As measured, CaFe4Sb12 (Im-3) has a = 9.14 Å (powder, 3 K, diffraction). When cubic CaFe₄Sb₁₂ (#204) is calculated with r2SCAN+rVV10, the lattice constant a is 9.154 Å.
Experimentally, TiFe (Pm-3m) has a = 2.976 Å. We ran r²SCAN on cubic TiFe (#221) and found that its lattice constant a is 2.938 Å.
In the lab, FeGe (P213) shows a = 4.701 Å (cubic B20, 290 K). We ran revPBE+D3 on cubic FeGe and found that its lattice constant a is 4.591 Å.
Experimentally, BaI2 (Pnma) has a = 8.922, b = 5.304, c = 10.695 Å (quoted from Brackett et al., on the paper's own axes). When PbCl2-type BaI₂ is calculated with vdW-DF2, the lattice constant a is 9.181 Å, the lattice constant b is 5.492 Å and the lattice constant c is 11.030 Å.
When SnGeS3 (P21/c) is measured, b = 10.22, c = 6.873 Å (on the paper's own axes). We ran optB86b-vdW on monoclinic SnGeS₃ (#14) and found that its lattice constant a is 7.238 Å, its lattice constant b is 10.091 Å, its lattice constant c is 6.892 Å and its cell angle β is 105.11 degrees.
In experiments on HfCo2 (Fd-3m), a = 6.918 Å (C15 Cu2Mg type). When C15 HfCo2 (Fd-3m) is calculated with r²SCAN, the lattice constant a is 6.881 Å.
In the lab, HoPt2 (Fd-3m) shows a = 7.591 Å (diffraction). When HoPt2 (Fd-3m) is calculated with r²SCAN, the lattice constant a is 7.615 Å.
Experiment gives Mo2C (Pbcn) a = 4.731 Å (powder XRD, on the paper's own axes). We ran vdW-DF3-opt2 on Mo2C (Pbcn) and found that its lattice constant a is 4.727 Å, its lattice constant b is 6.039 Å and its lattice constant c is 5.201 Å.
When monoclinic Tl₂SnS₃ (#12) is calculated with OFR2, the lattice constant a is 23.069 Å, the lattice constant b is 3.842 Å, the lattice constant c is 7.347 Å and the cell angle β is 92.32 degrees.
As measured, EuRu4Sb12 (Im-3) has a = 9.282 Å (X-ray diffraction). We ran PBEsol on EuRu4Sb12 (Im-3) and found that its lattice constant a is 9.270 Å.
When monoclinic Na₂In₂GeSe₆ (#9) is calculated with PBEsol, the lattice constant a is 12.614 Å, the lattice constant b is 8.227 Å, the lattice constant c is 12.787 Å and the cell angle β is 108.81 degrees.
In experiments on La3LuSe6 (Pnnm), a = 14.62, b = 17.574, c = 4.154 Å (193 K, diffraction, on the paper's own axes). When La3LuSe6 (Pnnm) is calculated with r2SCANh, the lattice constant a is 14.755 Å, the lattice constant b is 17.754 Å and the lattice constant c is 4.182 Å.
In the lab, Li2SiO3 (Cmc21) shows a = 9.36, b = 5.395, c = 4.675 Å (diffraction, on the paper's own axes). When orthorhombic Li₂SiO₃ (#36) is calculated with optB86b-vdW, the lattice constant a is 9.399 Å, the lattice constant b is 5.389 Å and the lattice constant c is 4.689 Å.
Measurements on Na2Te (Fm-3m) find a = 7.329 Å (antifluorite). We ran r2SCAN0 on Na2Te (Fm-3m) and found that its lattice constant a is 7.268 Å.
Experimentally, Na2In2GeS6 (Cc) has a = 12.165, b = 7.821, c = 12.236 Å (single crystal, 293 K, single-crystal X-ray diffraction, on the paper's own axes). When monoclinic Na₂In₂GeS₆ (#9) is calculated with optB88-vdW, the lattice constant a is 12.279 Å, the lattice constant b is 7.790 Å, the lattice constant c is 12.415 Å and the cell angle β is 109.21 degrees.
Experimentally, GaMo4S8 (F-43m) has a = 9.73 Å (single crystal, X-ray diffraction). We ran PBE on cubic GaMo₄S₈ and found that its lattice constant a is 9.813 Å.
As measured, Zn2In2S5 (R3m) has a = 3.85, c = 46.27 Å (diffraction). We ran vdW-DF3-opt2 on rhombohedral Zn₂In₂S₅ (#160) and found that its lattice constant a is 3.879 Å and its lattice constant c is 45.721 Å.
In the lab, Na2SO4 (Fddd) shows a = 5.86 Å (oF56, on the paper's own axes). When thenardite (Na2SO4) (Fddd) is calculated with r2SCAN0, the lattice constant a is 5.826 Å, the lattice constant b is 9.686 Å and the lattice constant c is 12.186 Å.
In the lab, ZrW2O8 (P213) shows a = 9.149 Å (298 K, powder X-ray diffraction). We ran B3LYP on ZrW2O8 (P213) and found that its lattice constant a is 9.267 Å.
In the lab, CsGeB3O7 (Pna21) shows a = 9.542, b = 9.823, c = 7.009 Å (293 K, diffraction, on the paper's own axes). We ran LDA on orthorhombic CsGeB₃O₇ (#33) and found that its lattice constant a is 9.413 Å, its lattice constant b is 9.487 Å and its lattice constant c is 6.955 Å.
When UB4 (P4/mbm) is measured, a = 7.075, c = 3.979 Å (UB4 type, X-ray diffraction). When UB4 (P4/mbm) is calculated with vdW-DF2, the lattice constant a is 7.157 Å and the lattice constant c is 4.062 Å.
Experimentally, RhSn2 (I4/mcm) has a = 6.411, c = 5.654 Å (CuAl2 type). When tetragonal RhSn₂ (#140) is calculated with SCAN, the lattice constant a is 6.408 Å and the lattice constant c is 5.672 Å.
In the lab, CrAs (Pnma) shows a = 3.49 Å (oP8, on the paper's own axes). When CrAs (Pnma) is calculated with AM05, the lattice constant a is 5.612 Å, the lattice constant b is 3.201 Å and the lattice constant c is 6.097 Å.
In experiments on NiB (Cmcm), a = 2.925, b = 7.396, c = 2.966 Å (diffraction, on the paper's own axes). When orthorhombic NiB (#63) is calculated with BEEF-vdW, the lattice constant a is 2.966 Å, the lattice constant b is 7.399 Å and the lattice constant c is 2.983 Å.